KGeAs (R3m, #160); DFT (PBEsol) (remark: without LO-TO splitting); maximum zone-center phonon frequency (no LO-TO splitting): 261 1/cm
BiK<sub>2</sub>LiBr<sub>6</sub> (R-3, #148), on the lattice of LiK2BiCl6; PET-MAD-S 1.6 (machine-learned potential) (remark: without LO-TO splitting); maximum zone-center phonon frequency (no LO-TO splitting): 327 1/cm
AgYP (P-6m2, #187); HSE06 hybrid DFT (remark: without LO-TO splitting); maximum zone-center phonon frequency (no LO-TO splitting): 311 1/cm
KLa2NbO6 (C2/m), +3% biaxial strain in the (010) plane, other dimensions held; r2SCAN meta-GGA (remark: without LO-TO splitting); maximum zone-center phonon frequency (no LO-TO splitting): 770 1/cm
SnCdS<sub>2</sub> (P4/mmm, #123); r2SCAN meta-GGA (remark: without LO-TO splitting); maximum zone-center phonon frequency (no LO-TO splitting): 189 1/cm
PbSc (Cmcm, #63); PET-MAD-S 1.6 (machine-learned potential) (remark: without LO-TO splitting); maximum zone-center phonon frequency (no LO-TO splitting): 202 1/cm
Cd<sub>2</sub>Ir<sub>3</sub>Zr<sub>2</sub> (R-3m, #166), -2.4% uniaxial strain along [1-100]; DFT (PBEsol) (remark: without LO-TO splitting); maximum zone-center phonon frequency (no LO-TO splitting): 212 1/cm
SnCoAg<sub>2</sub> (P6<sub>3</sub>/mmc, #194); DFT (PBEsol) (remark: without LO-TO splitting); maximum zone-center phonon frequency (no LO-TO splitting): 228 1/cm
GaNi<sub>3</sub>La<sub>2</sub> (P-6m2, #187); DFT (PBEsol) (remark: without LO-TO splitting); maximum zone-center phonon frequency (no LO-TO splitting): 241 1/cm
SnRuMg (Pmmm, #47), on the lattice of MgRuGa; PET-OMat-S (machine-learned potential) (remark: without LO-TO splitting); maximum zone-center phonon frequency (no LO-TO splitting): 362 1/cm
BiAlO2S (P4mm); HISS (remark: without LO-TO splitting); maximum zone-center phonon frequency (no LO-TO splitting): 589 1/cm
Hg<sub>2</sub>Cd<sub>3</sub>MgS<sub>6</sub> (P3m1, #156), +0.8% uniaxial strain along [11-20]; HSE06 hybrid DFT (remark: without LO-TO splitting); maximum zone-center phonon frequency (no LO-TO splitting): 365 1/cm
Hf<sub>2</sub>LaNaO<sub>6</sub> (R3, #146); SevenNet-l3i5 (machine-learned potential) (remark: without LO-TO splitting); maximum zone-center phonon frequency (no LO-TO splitting): 785 1/cm
GaAlY<sub>6</sub>N<sub>2</sub> (Fm-3m, #225), +4.5% shear strain between [110] and [001]; PET-OMat-S (machine-learned potential) (remark: without LO-TO splitting); maximum zone-center phonon frequency (no LO-TO splitting): 428 1/cm
SnAuSb (F-43m, #216); DFT (PBEsol) (remark: without LO-TO splitting); maximum zone-center phonon frequency (no LO-TO splitting): 100 1/cm
Al<sub>3</sub>Pt<sub>2</sub>Lu (P6/mmm, #191); r2SCAN meta-GGA (remark: without LO-TO splitting); maximum zone-center phonon frequency (no LO-TO splitting): 494 1/cm
BaCd2F6 (Immm); PET-MAD-S 1.6 (machine-learned potential) (remark: without LO-TO splitting); maximum zone-center phonon frequency (no LO-TO splitting): 384 1/cm
GeClBr (C2/m, #12), at 4 GPa; rVV10 (remark: without LO-TO splitting); maximum zone-center phonon frequency (no LO-TO splitting): 223 1/cm
D022 Ni<sub>3</sub>Mo; SevenNet-0 (machine-learned potential) (remark: without LO-TO splitting); maximum zone-center phonon frequency (no LO-TO splitting): 239 1/cm
tetragonal SiS2 (I-42d), +1.6% biaxial strain in the (110) plane; DFT (PBEsol) (remark: without LO-TO splitting); maximum zone-center phonon frequency (no LO-TO splitting): 537 1/cm [experiment: unstrained SiS2 (bulk chain structure of edge-sharing tetrahedra, Ibam): highest zone-centre phonon 630 cm⁻¹ (Raman)]
KHI<sub>2</sub> (I4/mcm, #140); PET-OMat-S (machine-learned potential) (remark: without LO-TO splitting); maximum zone-center phonon frequency (no LO-TO splitting): 772 1/cm
AgPt<sub>2</sub>Ir (Pmmm, #47), on the lattice of IrPt2Cu; HSE06 hybrid DFT (remark: without LO-TO splitting); maximum zone-center phonon frequency (no LO-TO splitting): 245 1/cm
Hf<sub>3</sub>CN<sub>2</sub> (Immm, #71); HSE06 hybrid DFT (remark: without LO-TO splitting); maximum zone-center phonon frequency (no LO-TO splitting): 633 1/cm
InGa2As3 (Pmm2); r2SCAN meta-GGA (remark: without LO-TO splitting); maximum zone-center phonon frequency (no LO-TO splitting): 263 1/cm
4H-Ag, +2.4% uniaxial strain along [11-20]; DFT (PBEsol) (remark: without LO-TO splitting); maximum zone-center phonon frequency (no LO-TO splitting): 180 1/cm
AuCs<sub>4</sub>HCl<sub>2</sub> (P2/m, #10), +1.5% uniaxial strain along [010], other dimensions held; PET-MAD-S 1.6 (machine-learned potential) (remark: without LO-TO splitting); maximum zone-center phonon frequency (no LO-TO splitting): 416 1/cm
damiaoite (In<sub>2</sub>Pt), +2.25% uniaxial strain along [110]; r2SCAN meta-GGA (remark: without LO-TO splitting); maximum zone-center phonon frequency (no LO-TO splitting): 139 1/cm
AlGaN<sub>2</sub> (R-3m, #166), at 1.5 GPa; DFT (PBEsol) (remark: without LO-TO splitting); maximum zone-center phonon frequency (no LO-TO splitting): 689 1/cm
Ga<sub>2</sub>In<sub>2</sub>AsP<sub>2</sub>Sb (P2, #3), -2% biaxial strain in the (100) plane; MACE-MPA-0 (machine-learned potential) (remark: without LO-TO splitting); maximum zone-center phonon frequency (no LO-TO splitting): 312 1/cm
Na2SrPbBr6 (R3), on the lattice of Na2SrPbCl6; r2SCAN meta-GGA (remark: without LO-TO splitting); maximum zone-center phonon frequency (no LO-TO splitting): 232 1/cm
ZnAuRuV (F-43m, #216); DFT (PBEsol) (remark: without LO-TO splitting); maximum zone-center phonon frequency (no LO-TO splitting): 197 1/cm
In3Al2AsSb4 (R3m); DFT (PBEsol) (remark: without LO-TO splitting); maximum zone-center phonon frequency (no LO-TO splitting): 343 1/cm